First-principles data

compound & space group & case & theory & remark & result & lab value \\
\hline
LaYCu2Sb4 & P4mm, #99 & uniaxial [100] strain of -1.2% & r²SCAN & - & density of states N(E) averaged over approximately E_F ± 0.2 eV 0.258 states/eV per atom; strain energy per atom 1.141 meV/atom; σ (uniaxial, tension positive) -1.225 GPa & - \\
Y2InN3 & C2/c, #15 & - & PET-OMat-S (machine-learned potential) & - & E_form -1.10 eV/atom & - \\
LiNb2O5 & Cmcm, #63 & - & AM05 & - & V/N 12.5 Å³/atom & - \\
PbFe2O4 & Ama2, #40 & - & GGA-PBEsol & not the ground state & largest local spin magnetic moment μ_spin 3.906 μ_B & - \\
Li2Al & Cmcm, #63 & - & GGA-PBE & - & density of states N(E) averaged over approximately E_F ± 0.2 eV 0.263 states/eV per atom & - \\
PtSn2S6 & - & 2D sheet & GGA-PBE & - & E_form -0.41 eV/atom & - \\
B2 PdAl & Pm-3m & - & revPBE & - & density of states N(E) averaged over approximately E_F ± 0.2 eV 0.323 states/eV per atom; average electron speed at the Fermi level 9.852 10⁵ m/s & - \\
MgZn4O5 & P63mc & - & rigid-ion Morse (force field) & - & Voigt–Reuss–Hill shear modulus 37.28 GPa; polycrystalline Young's modulus (Hill) 102.9 GPa; relative energy vs. the P3m1 ordering with 20% heteroatomic pairs -0.003 meV/atom; Poisson's ratio (Voigt–Reuss–Hill average) 0.381; polycrystalline longitudinal elastic wave velocity v_l 6.105 km s⁻¹; v_t (polycrystal) 2.681 km s⁻¹ & - \\
Cd2STe & P-4m2, #115 & +0.5% (110) biaxial strain & GGA-PBE & - & V/N 31.0 Å³/atom & - \\
Cd2ZnTe3 & I-4m2, #119 & -3% (001) biaxial strain & Stillinger-Weber (force field) & - & strain energy per atom 12.91 meV/atom; average in-plane normal stress (+ tensile, − compressive) -2.154 GPa & - \\
ScAlO3 & R-3, #148 & - & r²SCAN & doubtful & m_h* (harmonic average over directions) 2.056 m_0 & - \\
RbF & F-43m, #216 & - & LDA & - & V/N 26.4 Å³/atom & RbF (Fm-3m): volume 22.43 Å³/atom (diffraction) \\